Calculated properties

We ran r²SCAN on LaPd2Be3 (space group P6/mmm) (remark: the magnetic order is undecided) and found that its maximum local moment m_max is 0.10 μ_B, its magnetisation μ_0M is 0.07 T, its magnitude of the spin polarization at the Fermi level is 0.0 % and its energy change from FM to the most stable non-FM ordering is 0.9 meV per magnetic atom.
We ran r²SCAN on Ni4Be3B (space group Im-3m) and found that its maximum local moment m_max is 0.23 μ_B, its magnetisation μ_0M is 0.16 T, its magnitude of the spin polarization at the Fermi level is 4 % and its energy change from FM to the most stable non-FM ordering is 3 meV per magnetic atom.
We ran r²SCAN+U on LiNi2FeO4 (space group I4/mmm) and found that its maximum local moment m_max is 3.95 μ_B, its magnetisation μ_0M is 0.00 T and its energy change from FM to the most stable non-FM ordering is -128 meV per magnetic atom.
We ran r²SCAN on Cu4Rh5O10 (space group C2/m) and found that its maximum local moment m_max is 0.27 μ_B, its magnetisation μ_0M is 0.05 T, its magnitude of the spin polarization at the Fermi level is 30 % and its energy change from FM to the most stable non-FM ordering is 0.0 meV per magnetic atom.
We ran r²SCAN on Rh2FeGa (space group Fm-3m) and found that its maximum local moment m_max is 3.42 μ_B, its magnetisation μ_0M is 0.97 T, its magnitude of the spin polarization at the Fermi level is 76 % and its energy change from FM to the most stable non-FM ordering is 36 meV per magnetic atom.
When CuMnF5 (space group P-1) is calculated with r²SCAN, the maximum local moment m_max is 3.19 μ_B, the magnetisation μ_0M is 0.40 T and the energy change from FM to the most stable non-FM ordering is -44 meV per magnetic atom.
When lead molybdenum sulfide (PbMo6S8) (space group R-3) is calculated with r²SCAN (remark: the magnetic order is undecided), the maximum local moment m_max is 0.12 μ_B, the magnetisation μ_0M is 0.06 T, the magnitude of the spin polarization at the Fermi level is 11 % and the energy change from FM to the most stable non-FM ordering is 1 meV per magnetic atom.
When GdCo2Si2 (space group I4/mmm) is calculated with GGA-PBE, the maximum local moment m_max is 6.99 μ_B, the magnetisation μ_0M is 0.00 T, the magnitude of the spin polarization at the Fermi level is 0.0 % and the energy change from FM to the most stable non-FM ordering is -17 meV per magnetic atom.
We ran r²SCAN on SrFe2O4 (space group Cm) and found that its maximum local moment m_max is 3.47 μ_B, its magnetisation μ_0M is 0.00 T and its energy change from FM to the most stable non-FM ordering is -441 meV per magnetic atom.
When KPdF3 (space group Pm-3m) is calculated with r²SCAN, the maximum local moment m_max is 1.46 μ_B and the magnetisation μ_0M is 0.29 T.
When Tl4Fe3Cl12 (space group I4/m) is calculated with r²SCAN+U+rVV10, the maximum local moment m_max is 3.96 μ_B, the magnetisation μ_0M is 0.00 T and the energy change from FM to the most stable non-FM ordering is -141.2 meV per magnetic atom.
When KMn2O4 (space group P1) is calculated with r²SCAN+U, the maximum local moment m_max is 3.29 μ_B, the magnetisation μ_0M is 0.00 T and the energy change from FM to the most stable non-FM ordering is -22 meV per magnetic atom.
When Li5Cr2H13 (space group C2/m) is calculated with GGA-PBEsol, the maximum local moment m_max is 0.75 μ_B, the magnetisation μ_0M is 0.00 T and the energy change from FM to the most stable non-FM ordering is -9 meV per magnetic atom.
We ran r²SCAN on Sr2Cu(SeO3)2Cl2 (space group P21/c) and found that its maximum local moment m_max is 0.69 μ_B, its magnetisation μ_0M is 0.00 T and its energy change from FM to the most stable non-FM ordering is -12 meV per magnetic atom.
When MnTi3O6 (space group C2/c) is calculated with r²SCAN+U, the maximum local moment m_max is 4.18 μ_B, the magnetisation μ_0M is 0.00 T and the energy change from FM to the most stable non-FM ordering is -5 meV per magnetic atom.
We ran r²SCAN+U on Cs2RbVCl6 (space group P-1) and found that its maximum local moment m_max is 1.76 μ_B, its magnetisation μ_0M is 0.07 T and its energy change from FM to the most stable non-FM ordering is 0.0 meV per magnetic atom.
When HgMnTe (space group P4/nmm) is calculated with r²SCAN, the maximum local moment m_max is 4.18 μ_B, the magnetisation μ_0M is 0.00 T, the magnitude of the spin polarization at the Fermi level is 0.0 % and the energy change from FM to the most stable non-FM ordering is -315 meV per magnetic atom.
We ran r²SCAN on Na2IrAs (space group Cmcm) and found that its maximum local moment m_max is 0.85 μ_B, its magnetisation μ_0M is 0.00 T, its magnitude of the spin polarization at the Fermi level is 0.0 % and its energy change from FM to the most stable non-FM ordering is -3 meV per magnetic atom.
We ran r²SCAN+U on RbMnClF4 (space group P4/mmm) and found that its maximum local moment m_max is 2.49 μ_B, its magnetisation μ_0M is 0.00 T and its energy change from FM to the most stable non-FM ordering is -8 meV per magnetic atom.
When GdRhZn (space group Pnma) is calculated with r²SCAN, the maximum local moment m_max is 7.06 μ_B, the magnetisation μ_0M is 0.00 T, the magnitude of the spin polarization at the Fermi level is 0.0 % and the energy change from FM to the most stable non-FM ordering is -2 meV per magnetic atom.
We ran r²SCAN+U on Na4Co3F12 (space group P-1) and found that its maximum local moment m_max is 3.09 μ_B, its magnetisation μ_0M is 0.25 T and its energy change from FM to the most stable non-FM ordering is -38 meV per magnetic atom.
We ran r²SCAN+rVV10 on CdMn4Se5 (space group I-4) and found that its maximum local moment m_max is 4.23 μ_B, its magnetisation μ_0M is 0.00 T and its energy change from FM to the most stable non-FM ordering is -114.3 meV per magnetic atom.
We ran r²SCAN+rVV10 on GdSI (space group Pmmn) and found that its maximum local moment m_max is 6.97 μ_B, its magnetisation μ_0M is 0.00 T and its energy change from FM to the most stable non-FM ordering is -3 meV per magnetic atom.
We ran r²SCAN+U on cobalt(III) phosphate (CoPO4) (space group I-4) and found that its maximum local moment m_max is 2.91 μ_B, its magnetisation μ_0M is 0.00 T and its energy change from FM to the most stable non-FM ordering is -22.8 meV per magnetic atom. In the lab, CoPO4 (Pnma) shows an ordered moment of 3.1 μB (for Co, neutron powder diffraction).
When GdRuC2 (space group Cmcm) is calculated with r²SCAN, the maximum local moment m_max is 6.97 μ_B, the magnetisation μ_0M is 1.51 T, the magnitude of the spin polarization at the Fermi level is 1 % and the energy change from FM to the most stable non-FM ordering is 2 meV per magnetic atom.
When BaMn2O4 (space group P21/m) is calculated with r²SCAN+U+rVV10, the maximum local moment m_max is 3.34 μ_B, the magnetisation μ_0M is 0.00 T and the energy change from FM to the most stable non-FM ordering is -62 meV per magnetic atom.
We ran r²SCAN+U on MgFe2PdO6 (space group R3) and found that its maximum local moment m_max is 3.92 μ_B, its magnetisation μ_0M is 0.00 T and its energy change from FM to the most stable non-FM ordering is -19 meV per magnetic atom.
When NiFe2F6 (space group C2/m) is calculated with r²SCAN+U, the maximum local moment m_max is 3.46 μ_B, the magnetisation μ_0M is 0.63 T and the energy change from FM to the most stable non-FM ordering is -11 meV per magnetic atom.
We ran r²SCAN on MoP2O7 (space group C2) and found that its maximum local moment m_max is 1.08 μ_B, its magnetisation μ_0M is 0.00 T and its energy change from FM to the most stable non-FM ordering is -1 meV per magnetic atom.
When Cr2VTe4 (space group C2/m) is calculated with GGA-PBE, the maximum local moment m_max is 2.80 μ_B, the magnetisation μ_0M is 0.22 T, the magnitude of the spin polarization at the Fermi level is 55 % and the energy change from FM to the most stable non-FM ordering is -13 meV per magnetic atom.
We ran r²SCAN+U on BaNiSi2O6 (space group C2/c) and found that its maximum local moment m_max is 1.73 μ_B, its magnetisation μ_0M is 0.00 T and its energy change from FM to the most stable non-FM ordering is -1 meV per magnetic atom.
We ran HSE on KTcO(AsO4) (space group C2/c) and found that its maximum local moment m_max is 1.50 μ_B and its magnetisation μ_0M is 0.00 T.